When LaAs (Fm-3m) is measured, the volume is 28.72 Å³/atom (diffraction). Within r2SCAN meta-GGA, NaCl-type lanthanum monoarsenide is found to have a volume of 29.8 Å³ per atom.